Formula & Symmetry & Case & Theory & Remark & Result & measured \\
\hline
TiWO4 & Cmmm & - & GGA-PBE & without LO-TO splitting & highest-frequency Γ mode without LO–TO splitting 653 cm⁻¹ & - \\
manganese metavanadate & C2/m & at 8 GPa & MACE-MPA-0 (machine-learned potential) & - & atomic volume 11.0 Å³ per atom & - \\
titanium niobium iodide TiNbI6 & Fm-3m & at 1 GPa & DFT-LDA & - & magnetization M 0.00 Bohr magnetons per atom & - \\
IrAg2CuAl2 intermetallic & P-4m2 & - & DFT-LDA & - & calculated energy band gap 0.00 eV & - \\
potassium gallium selenide KGaSe2 & I-42d & +0.8% biaxial strain in the (001) plane & RPBE & - & E_strain 1.776 meV/atom; average in-plane stress (σxx + σyy)/2 (tensile > 0) 0.329 GPa & - \\
lead mercury telluride Pb3HgTe4 & R-3m & - & PET-OMat-S (machine-learned potential) & - & minimum optical phonon frequency ω_min at the Γ point (imaginary modes negative) 15.14 cm⁻¹ & - \\
barium hafnium sulfide Ba2HfS4 & I4/mmm & - & PET-OMat-S (machine-learned potential) & - & E_form -1.93 eV/atom & - \\
sodium tantalum niobium oxide Na2TaNbO6 & P4/mmm & -2% biaxial strain in the (001) plane & GGA-PBE & - & atomic volume 12.2 Å³ per atom & - \\
In2GaNAs2 & Cm & - & PET-OMat-S (machine-learned potential) & - & atomic volume 22.4 Å³ per atom & - \\
yttrium scandium nitride YSc2N3 & P-3m1 & +1% uniaxial strain along [0001] & PET-OMat-S+D3(BJ) (machine-learned potential) & - & atomic volume 12.3 Å³ per atom & - \\
iron nickel oxide FeNiO2 & C2/m & - & GGA-PBEsol & - & maximum spin magnetic moment on a single atom 3.308 μB & - \\
4H-SiC & P63mc & at 9 GPa & GGA-PBEsol & - & atomic volume 9.9 Å³ per atom & SiC (R3m) at ambient pressure: volume 10.33 Å³/atom (diffraction) \\
CdSnO2 & P4/nmm & - & DFT-LDA & - & atomic volume 19.0 Å³ per atom & - \\
GaAlP2 & P3m1 & +0.75% uniaxial strain along [11-20] & PET-OMat-S (machine-learned potential) & - & E_strain 0.451 meV/atom; tension-positive uniaxial stress 0.922 GPa & - \\
BAlP2 & P-4m2 & - & GGA-PBEsol & without LO-TO splitting & highest-frequency Γ mode without LO–TO splitting 666 cm⁻¹ & - \\
indium fluoride & R-3c & at 12 GPa & PBE0@PBE & - & calculated energy band gap 7.37 eV & InF3 (R-3c) at ambient pressure: band gap 8.2 eV \\
ordered Zr0.75Hf0.25O2 & P4/mmm & - & PBE+rVV10L & doubtful & mh* (harmonic average over directions) 0.714 m_e & - \\
tin dioxide & C2 & -2% biaxial strain in the (001) plane & GGA-PBEsol & - & E_strain 2.239 meV/atom; average in-plane stress (σxx + σyy)/2 (tensile > 0) -0.524 GPa & - \\
ordered Zr0.125Hf0.875Si & Pmmm & - & DFT-LDA & - & electronic density of states near the Fermi level (within about 0.4 eV) 0.520 states/eV per atom & - \\
copper bismuth oxide CuBiO3 & R-3c & - & GGA-PBEsol & doubtful & electronic density of states near the Fermi level (within about 0.2 eV) 0.429 states/eV per atom & - \\
ordered Ge0.5Si2.5N4 & Pm & -1.5% biaxial strain in the (001) plane & GGA-PBE & - & mh* (harmonic average over directions) 1.188 m_e; average in-plane stress (σxx + σyy)/2 (tensile > 0) -6.771 GPa & - \\
TiNbRu2 intermetallic & Pmma & +2% biaxial strain in the (001) plane & GGA-PBE & - & lattice constant a 4.511 Å; unit cell dimension b 3.141 Å; unit-cell parameter c 8.793 Å; calculated density 9.140 g/cm^3; mean nearest-neighbor separation 2.657 Å; minimum distance from Ru to its nearest neighbors 2.620 Å & - \\
Hf3NbFe8 intermetallic & P3m1 & +1.6% uniaxial strain along [0001], other dimensions held & GGA-PBE & - & magnetization M 1.01 Bohr magnetons per atom & - \\
strontium subnitride & R-3m & on the lattice of Ca2N & GGA-PBE & - & calculated energy band gap 0.00 eV & - \\